We ran rev-vdW-DF2 on Pb7GeO8 in Cm and found that its average electron effective mass is 0.42 m_0.
We ran PET-OMat-S (machine-learned potential) on L10 NiFe (under biaxial strain of -4.5% in the (001) plane, other dimensions fixed) and found that its lowest zone-center optical phonon frequency (negative if imaginary) is 236.9 cm-1.
We ran revPBE on nickel telluride (Ni₃Te₂) in P2₁/m, No. 11 (ε_biax = +0.5% in the (001) plane) and found that its density of states within about 0.2 eV of the Fermi energy is 0.998 states/eV per atom, its total energy per atom referenced to zero strain is 0.356 meV/atom and its direction-averaged in-plane stress σ_ip (positive for tension) is 0.633 GPa.
We ran PBE+SOC on WMoN2 in P-3m1 (on the lattice of TaMoN2) and found that its density of states within about 0.2 eV of the Fermi energy is 0.472 states/eV per atom.
When Al0.5Ga1.5O3 (alloy, monoclinic beta, C2/m) is measured, the band gap is 5.15 eV (film, XPS energy loss onset). We ran PBE on AlGa3O6 in Cm and found that its calculated energy gap is 2.52 eV.
When rock-salt PbSe in Fm-3m (+1% biaxial strain in the (111) plane, other dimensions held) is calculated with PBEsol, the ⟨d_NN⟩ is 3.072 angstrom, the minimum first-shell coordination distance d_min of Se is 3.072 angstrom and the d_max from Se to its first coordination shell is 3.072 angstrom.
We ran PBE on Ge5Si3 in Cm (-3% biaxial strain in the (001) plane) and found that its total energy per atom referenced to zero strain is 21.54 meV/atom and its direction-averaged in-plane stress σ_ip (positive for tension) is -5.232 GPa.
When barium calcium hafnium oxide (BaCaHf₂O₆) in P4/mmm, No. 123 is calculated with AM05, the calculated minimum direct energy gap is 3.870 eV.